Simulation summary

With HSE06, we obtain for Sr2As2O2S3 [C2/m, monoclinic] a V/N of 20.4 Å^3/atom. Calculations on LiBaP (lithium barium phosphide) [P4/nmm, tetragonal] with r2SCAN yield a V/N of 24.6 Å^3/atom. With GFN1-xTB (tight binding), we obtain for Ge4SiC3 [P3m1, trigonal] a V/N of 15.5 Å^3/atom. Calculations on SrBi2O4 (strontium bismuth oxide) [R-3m, rhombohedral] (uniaxially strained by +4.5% along [11-20]) with PBEsol+D3(BJ) yield a V/N of 18.7 Å^3/atom. Calculations on CdY2ScC (cadmium yttrium scandium carbide) [P4/mmm, tetragonal] with r2SCAN yield a V/N of 22.2 Å^3/atom. Calculations on Ir2MnAl [P4/mmm] with r2SCAN yield a V/N of 13.8 Å^3/atom. With HSE06, we obtain for BaLa2Fe intermetallic [R3m, rhombohedral] a V/N of 36.9 Å^3/atom. With r²SCAN+D3(BJ), we obtain for Hf2TiS5Se [Cm] (+4.5% uniaxial strain along [100]) a V/N of 22.4 Å^3/atom. Calculations on MoTaNbC3 [P-3m1] with r²SCAN+rVV10 yield a V/N of 10.8 Å^3/atom. With PET-OMat-S (machine-learned potential), we obtain for In6P5Sb [P3m1] a V/N of 28.0 Å^3/atom. With r2SCAN, we obtain for Ba2Rh2Zn intermetallic [R-3m, rhombohedral] (-0.8% biaxial strain parallel to (0001)) a V/N of 32.7 Å^3/atom. Measurements on SnO (P4/nmm) find a volume of 17.46 Å³/atom (diffraction). With r2SCAN, we obtain for SnO (tin monoxide) [P2_13, cubic] a V/N of 18.2 Å^3/atom. With r²SCAN+SOC, we obtain for ZrPdGa intermetallic [P-6m2, hexagonal] a V/N of 17.2 Å^3/atom. Calculations on ordered Ir2Ge0.5Si0.5 [P4/mmm, tetragonal] with MACE-MPA-0 (machine-learned potential) yield a V/N of 15.6 Å^3/atom. When BaPbO3 (C2/m) is measured, the volume is 15.47 Å³/atom (diffraction). With r2SCAN, we obtain for cubic barium metaplumbate [Pm-3m, cubic] a V/N of 15.8 Å^3/atom. With OFR2, we obtain for ZrSnTe [P4/nmm] a V/N of 23.9 Å^3/atom. With r2SCAN, we obtain for In3BP4 [R3m, rhombohedral] a V/N of 22.3 Å^3/atom. Calculations on AuPd intermetallic [P-6m2, hexagonal] with LDA yield a V/N of 15.4 Å^3/atom. With PBEsol, we obtain for K2MgSnSe4 (potassium magnesium tin selenide) [I-4, tetragonal] a V/N of 31.0 Å^3/atom. Calculations on ordered Ta5Mo0.5W0.5 [C2/m, monoclinic] with EAM (force field) yield a V/N of 17.6 Å^3/atom. Calculations on MgSeO4 (magnesium selenate) [I-4, tetragonal] with rSCAN yield a V/N of 18.5 Å^3/atom. Calculations on CdAgCl3 (cadmium silver chloride) [P-31m, trigonal] with HSE12s (remark: doubtful: it relaxed to a cell whose proportions differ from the given one's by over 8%) yield a V/N of 27.4 Å^3/atom. Calculations on inverse spinel Zn2SnO4 [Imma] with PET-OMat-S (machine-learned potential) yield a V/N of 12.1 Å^3/atom. Calculations on MAX-phase Ti2CGe with HSE03 yield a V/N of 13.1 Å^3/atom. Calculations on Ba2GaNbO6 (barium gallium niobium oxide) [Fm-3m, cubic] (+1.5% biaxial strain parallel to (111)) with r2SCAN yield a V/N of 13.4 Å^3/atom. With LDA, we obtain for half-Heusler YNiBi a V/N of 21.0 Å^3/atom. Calculations on ordered Cs0.25Rb0.5K0.25H [P4/mmm, tetragonal] with rev-vdW-DF2 yield a V/N of 25.8 Å^3/atom. Experiment gives unstrained BP (F-43m) a volume of 11.77 Å³/atom (diffraction). Calculations on wurtzite boron phosphide (uniaxially strained by -0.8% along [0001]) with GFN1-xTB (tight binding) yield a V/N of 11.9 Å^3/atom. As measured, Na3SbSe4 (I-43m) has a volume of 26.38 Å³/atom (diffraction). With PBEsol, we obtain for Na3SbSe4 (sodium selenoantimonate) [I-42m, tetragonal] a V/N of 32.5 Å^3/atom. With PBEsol, we obtain for Pb4CdSTe4 [R-3m, rhombohedral] a V/N of 30.4 Å^3/atom. With rMS-RPBEl, we obtain for Mg4PdSn intermetallic [I422, tetragonal] a V/N of 21.6 Å^3/atom. With LDA, we obtain for KHI2 [I4/mcm, tetragonal] a V/N of 30.5 Å^3/atom.